Computed values

At the DFT (r2SCAN) level, K3Sb7O9S3 [P63] shows a formation energy of -1.3 eV per atom.
According to hybrid DFT (HSE06), IrSiS [P21/c] has a formation energy of -0.8 eV per atom.
At the DFT (r2SCAN) level, Ta2Os3IrZn2 [P4/mmm] shows a formation energy of -0.3 eV per atom.
At the r²SCAN+U level, CaNi3CoO8 [R-3m] shows a formation energy of -1.3 eV per atom.
At the r²SCAN+rVV10 level, LiIn2N2 [R-3m] shows a formation energy of 0.0 eV per atom.
According to HSE06+D3, HfS2 [P63/mmc] has a formation energy of -1.5 eV per atom.
At the PBE0 level, rutile HfO2 [P42/mnm] shows a formation energy of -3.6 eV per atom. As measured, HfO2 (P21/c) has a formation enthalpy of -1145 kJ/mol (298 K, Barin thermochemical tables).
At the DFT (r2SCAN) level, Cu2MgO4 [I41/a] shows a formation energy of -1.3 eV per atom.
At the DFT (r2SCAN) level, GaGe [F-43m] shows a formation energy of 0.2 eV per atom.
At the DFT (r2SCAN) level, Pt2IrTeSe5 [Pm] shows a formation energy of -0.4 eV per atom.
According to DFT (r2SCAN), TbB2C2 [P4/mbm] has a formation energy of -0.5 eV per atom.
According to DFT (r2SCAN), Sc4Ti3O12 [R3m] has a formation energy of -3.5 eV per atom.
At the DFT (r2SCAN) level, GeN [Cmc21] shows a formation energy of 0.0 eV per atom.
According to DFT (r2SCAN), Er2O2(SO4) [C2/c] has a formation energy of -3.0 eV per atom.
At the r²SCAN+rVV10 level, In2ZrSe3 [P21/m] shows a formation energy of -1.0 eV per atom.
At the DFT (r2SCAN) level, alpha-PbO2 [Pbcn] shows a formation energy of -1.0 eV per atom. Measurements on it find a formation enthalpy of -265.77 kJ/mol (α, orthorhombic, 298 K).